First-principles data

crystal; symmetry; system; method; remark; result; measured
BaZnPF; P4/nmm; (100) surface, 4.2 Å film; GGA-PBE; -; ionisation energy 4.1 eV; -
alpha′-Ag3In; Pm-3m; (111) surface, 7.3 Å film; GGA-PBE; -; "⟨dNN⟩ 2.974 Å; z_max − z_min of the slab's atomic positions 5.254 Å; minimum atomic pair distance r_min 2.962 Å"; -
PdSn; -; (010) slab, t ≈ 8 Å, outermost Pd atoms replaced with Au; GGA-PBE; -; "⟨dNN⟩ 2.742 Å; thickness excluding van der Waals radii 6.643 Å; nearest-neighbour separation between a substitutional atom and the host film 2.769 Å"; -
orthorhombic Ta2NbC3; Immm; (001) facet, 19.0 Å thick film; GGA-PBEsol; -; average DOS within approximately ±0.2 eV of the Fermi level 0.369 states/eV per atom; -
monoclinic Sr3CdGe4Si; Cm; -; r2SCAN meta-GGA; doubtful: it includes the strain energy of another functional's geometry; ΔHf -0.5 eV/atom; -
rhombohedral Li4Cu2AgAl; R-3m; (11-20) facet, 8.5 Å thick film; GGA-PBEsol; -; average DOS within approximately ±0.2 eV of the Fermi level 0.388 states/eV per atom; -
cubic ReSTe; F-43m; -; PET-OMAD-S+D3(BJ) (machine-learned potential); -; V/N 20 Å3/atom; volume = 21.11 Å³/atom (296 K, diffraction)
tetragonal MnGa2S4; I-4; neutral gallium vacancy (V_Ga) (site 2 of 2), supercell of 35 atoms; GGA-PBEsol; -; "average outward breathing displacement of the defect's nearest neighbours -0.342 Å; maximum change in position of a host atom 0.514 Å"; -
rhombohedral Pd4Te3S5; R3; -; MACE-MPA-0 (machine-learned potential); doubtful: the cell and its end members may not have kept one structure; excess enthalpy over a mechanical mixture of Pa-3 PdTe2 and Pa-3 PdS2 35.33 meV per atom; -
tetragonal CdF2; I4/mmm; oxygen-on-fluorine substitution (O_F), 2.5% O doping, -1.2% biaxial strain in the (001) plane; GGA-PBEsol; -; "unit-cell edge length a 3.761 Å; unit-cell parameter c 5.441 Å; mean dopant-site bond length (CN = 4) 2.279 Å; relative change in volume per atom 0.085 %"; -
rutile TiO2; P42/mnm; (100) surface, 11.5 Å film; GGA-PBEsol; -; "⟨dNN⟩ 1.876 Å; z_max − z_min of the slab's atomic positions 11.10 Å; minimum atomic pair distance r_min 1.838 Å"; -
tetragonal HfZrN2; P4/mmm; (110) facet, 9.0 Å thick film; GGA-PBEsol; -; average DOS within approximately ±0.2 eV of the Fermi level 0.432 states/eV per atom; -
tetragonal BaCuGaP2; I-4m2; -; GGA-PBE; doubtful; average DOS within approximately ±0.4 eV of the Fermi level 0.125 states/eV per atom; -
tetragonal FeCoNi; I4mm; -; PET-OMat-S (machine-learned potential); without LO-TO splitting; maximum zone-center phonon frequency (no LO-TO splitting) 259 cm⁻¹; -
tetragonal HfO2; -; -; GGA-PBEsol; -; effective mass of electrons 0.84 m_0; -
cubic BaCl2; -; neutral barium vacancy (V_Ba), supercell of 24 atoms; PBE+D3(BJ); -; "total spin moment ms of the cell 1.999 Bohr magnetons; largest local magnetic moment (spin contribution) 0.212 Bohr magnetons"; -